- Bi1 Fe4 Na1 O8 (R3m): SevenNet-0 (machine-learned potential) (remark: not the ground state) c44 16.68 GPa, Poisson's ratio (Voigt–Reuss–Hill average) 0.366, longitudinal acoustic velocity (polycrystalline average) 4.789 km/s, aggregate shear-wave velocity V_S 2.203 km/s, Debye temperature from elastic constants 318.6 K
- Ti2Ni2InP (R3m): PET-OMat-S+D3(BJ) (machine-learned potential) c44 74.19 GPa
- Sn1 Te1 (R3m): LDA c44 54.07 GPa, Poisson's ratio (Voigt–Reuss–Hill average) 0.233, longitudinal acoustic velocity (polycrystalline average) 3.735 km/s, aggregate shear-wave velocity V_S 2.205 km/s, Debye temperature from elastic constants 233.3 K; vs lab value: Sn1 Te1 (Fm-3m): Poisson's ratio 0.267 (isotropic average of measured elastic constants), longitudinal speed of sound 3005 m/s, transverse speed of sound 1750 m/s (ultrasonic pulse echo); Sn1 Te1 (rock salt, Fm-3m): Debye temperature 150 K (300 K)
- Li2 Mn1 O4 Zn1 (P-6m2): PET-OMat-S (machine-learned potential) c44 56.07 GPa
- Ga4 Se3 Te1 (P3m1): PET-OMAD-S+D3(BJ) (machine-learned potential) c44 14.79 GPa
- F3 Hg1 Pb1 (R3c): PET-MAD-S 1.6 (machine-learned potential) c44 10.21 GPa
- Al2 Se1 Te1 (R3m): PET-OMat-S+D3(BJ) (machine-learned potential) c44 8.13 GPa
- CsCl-type AgLi (Pm-3m): PBE c44 29.87 GPa, Poisson's ratio (Voigt–Reuss–Hill average) 0.348
- NaNbS2 (P63/mmc): PET-OMat-S (machine-learned potential) c44 40.32 GPa
- Co8 Mo1 Ta3 (P3m1): EAM (force field) c44 49.44 GPa
- B2 MgAg (Pm-3m): r2SCAN c44 55.51 GPa, Poisson's ratio (Voigt–Reuss–Hill average) 0.310, longitudinal acoustic velocity (polycrystalline average) 4.316 km/s, aggregate shear-wave velocity V_S 2.265 km/s, Debye temperature from elastic constants 288.2 K; vs lab value: C44 48 GPa (B2, single crystal, 298 K)
- CaZn2Ga2 (P4/nmm): PET-OMAD-S (machine-learned potential) c44 38.80 GPa
- trigonal Mg3Sb2: PBEsol c44 17.55 GPa, Poisson's ratio (Voigt–Reuss–Hill average) 0.311, longitudinal acoustic velocity (polycrystalline average) 4.190 km/s, aggregate shear-wave velocity V_S 2.196 km/s, Debye temperature from elastic constants 246.1 K; vs lab value: longitudinal speed of sound 3.794 km/s (polycrystal, resonant ultrasound spectroscopy), transverse speed of sound 1.98 km/s, Debye temperature 241 K (single crystal, calorimetric, T^3 term of low-temperature heat capacity)
- CaF2-type PtAl2: PBEsol c44 46.21 GPa
- In1 P1 (P63mc), with the lattice vectors of InAs: PBE+D3(BJ) c44 24.26 GPa, Poisson's ratio (Voigt–Reuss–Hill average) 0.182, longitudinal acoustic velocity (polycrystalline average) 4.187 km/s, aggregate shear-wave velocity V_S 2.610 km/s, Debye temperature from elastic constants 280.0 K; vs lab value: unstrained In1 P1 (F-43m): Poisson's ratio 0.292 (isotropic average of measured elastic constants), Debye temperature 321 K; unstrained In1 P1 (zincblende, F-43m): longitudinal speed of sound 5.13 km/s (300 K), transverse speed of sound 3.103 km/s (300 K, one of two shear modes)
- S2 Se1 Te1 Zn4 (P3m1): MACE-MPA-0 (machine-learned potential) c44 19.23 GPa, Poisson's ratio (Voigt–Reuss–Hill average) 0.315, longitudinal acoustic velocity (polycrystalline average) 4.229 km/s, aggregate shear-wave velocity V_S 2.197 km/s, Debye temperature from elastic constants 256.5 K